mBEEF run on Mo₃NbS₃Se₅ [Cm, No. 8], Te replacing Se (Te_Se) (site 3 of 5), substitution level 1/10 finished: DOS near E_F (about ±0.4 eV) = 0.337 states/eV per atom
rMS-RPBEl run on ordered CdS₀.₂Te₀.₈ [C2/m, No. 12] finished: DOS near E_F (about ±0.4 eV) = 0.314 states/eV per atom
HSE12 run on LiCN₄H₂O [P1̄, No. 2], free-standing 2D crystal, number of layers: 2 finished: ionization energy = 6.65 eV
GGA-PBEsol run on Al₂AsGa₅N₅P [Cm, No. 8] finished: formation energy = -0.52 eV per atom
WC run on BGa₄NP₄(010) surface [Cm, No. 8], d_slab = 5.4 Å finished: calculated bandgap = 0.39 eV
HISS run on calcium tin oxide CaSnO₃, film, in (110) orientation,, ≈12-Å-thick layer with the outermost Ca substituted by Sr, indices in the ordered crystal's lattice basis (remark: doubtful: the cells may differ in a second way, such as a distortion that only some of them made, so their differences needn't come from the stated change) finished: calculated direct band gap = 4.361 eV
HSE run on Na2Li2SrP2 [R-3m], (11-20) surface, 4.4 Å film finished: electron affinity = 2.05 eV
LDA run on As₃GaIn₃P(112̄0) surface [P3m1, No. 156], d_slab = 10.5 Å finished: calculated direct band gap = 0.851 eV
PET-MAD-S 1.6 (machine-learned potential) run on hafnium palladium silicide HfPdSi [Pnma, No. 62], neutral H interstitial (Hᵢ), 24-atom cell, μ_i = μ_i(pure element) finished: defect formation energy = 0.29 eV
HSE run on Sc5RhAu4 [P4/mmm] (remark: doubtful: it includes the strain energy of another functional's geometry) finished: formation energy = -0.91 eV per atom
HSE run on MgPbSnS3 [P3m1], Ag substituting for Sn (site 1 of 2), 1 in 8 finished: calculated max. energy gap near E_F = 0.654 eV, calculated energy gap between occupied and unoccupied states = 0.000 eV
PET-MAD-S 1.6 (machine-learned potential) run on platinum copper antimonide Pt₆CuSb [Fm3̄m, No. 225], In replacing Sb (In_Sb), substitution level 1/4 finished: substitutional energy = -0.96 eV
r2SCAN+rVV10 run on PdSeO3 [C2/m], sheet, 3 layers finished: hole conductivity effective mass (directional harmonic mean) = 1.269 m₀
r²SCAN run on MgSeTe₅Zn₅ [P3m1, No. 156], Sb replacing Mg (Sb_Mg), substitution level 1/4 finished: total spin moment m_s of the cell = 1 Bohr magnetons, highest spin moment of any atom = 0.391 Bohr magnetons
LDA run on SbSe₃Si, free-standing 2D crystal finished: electron affinity = 4.42 eV
GGA-PBEsol run on zirconium molybdenum nitride ZrMoN [P4/nmm, No. 129], (100) facet, d_slab = 8.0 Å finished: E_vac − E_F = 3.43 eV
OFR2 run on tungsten germanide WGe₂ [I4/mmm, No. 139], Pb replacing W (Pb_W), with 11.1% lead finished: DOS near E_F (about ±0.4 eV) = 0.286 states/eV per atom
r²SCAN run on chromium fluoride CrF₅ [Pbcm, No. 57] (remark: doubtful: it includes the strain energy of another functional's geometry) finished: formation energy = -2.42 eV per atom [experimental value: formation enthalpy -1244 kJ/mol (give or take 0.021, at 298 K, from gas-phase and heterogeneous equilibria)]
LDA run on barium silicide BaSi₂ [P4₃32, No. 212], Ge replacing Si (Ge_Si), substitution level 1/32 finished: calculated energy gap between occupied and unoccupied states = 0.142 eV
HISS run on Cr-Rh compound CrRh [P4/mmm, No. 123], (110) facet, d_slab = 7.4 Å finished: E_vac − E_F = 4.31 eV
GGA-PBEsol run on Zr-Cr-Al compound Zr₃Cr₈Al [P3m1, No. 156], W replacing Zr (W_Zr) (next to 12 Cr and 4 Zr), substitution level 1/9 finished: DOS near E_F (about ±0.4 eV) = 0.967 states/eV per atom
HSE12 run on AgF₂LiPb₂Te₂ [P4̄m2, No. 115] (remark: doubtful: it includes the strain energy of another functional's geometry) finished: mixing energy relative to AgPbTeF and LiPbTeF in the P4/nmm structure = -5.193 meV atom⁻¹
HSE run on Y3Sc3IrTe2 [P31m], neutral Sc vacancy, 27-atom cell finished: DOS near E_F (about ±0.4 eV) = 0.610 states/eV per atom
PET-MAD-S 1.6 (machine-learned potential) run on As₅BGa₂In₂(112̄0) surface [R3m, No. 160], d_slab = 8.0 Å finished: E_surf = 0.41 J m⁻²
HSEsol run on strontium ruthenium aluminum oxide SrRuAlO₆ [P312, No. 149], (112̄0) facet, d_slab = 10.0 Å finished: highest spin moment of any atom = 1.052 Bohr magnetons
HSE run on Li2PtF6 [P42/mnm], (100) surface, 9.3 Å film finished: calculated bandgap = 1.07 eV
GGA-PBEsol run on TiVInC [P-3m1], Sn substituting for In, 1 in 8 finished: DOS near E_F (about ±0.4 eV) = 0.536 states/eV per atom
HSE12 run on vanadium ruthenium germanide VRu₃Ge₂ [P4/mmm, No. 123], (101) facet, d_slab = 8.5 Å (remark: doubtful) finished: E_vac − E_F = 4.37 eV
optB88-vdW run on Ti-Nb-Mo compound TiNbMo [P3m1, No. 156], (112̄0) facet, d_slab = 4.5 Å finished: E_vac − E_F = 4.08 eV
PBEsol+DMFT run on Al₂FeIr₂NiZr₂ [P4̄m2, No. 115] finished: highest long-lived on-site d-electron moment in the paramagnetic (PM) phase = 0.544 Bohr magnetons, largest unscreened (instantaneous) d-shell local moment = 1.744 Bohr magnetons, QP mass enhancement = 1.486
WC run on As₂GaIn₇P₆ [Pm, No. 6], neutral vacant In site (Va_In) (site 7 of 7), cell size N_atoms = 32 finished: calculated max. energy gap near E_F = 0.204 eV, calculated energy gap between occupied and unoccupied states = 0.000 eV
LDA (VWN) run on Ir-Ni compound Ir₈Ni [I4/mmm, No. 139], (110) facet, d_slab = 11.4 Å finished: DOS near E_F (about ±0.2 eV) = 1.269 states/eV per atom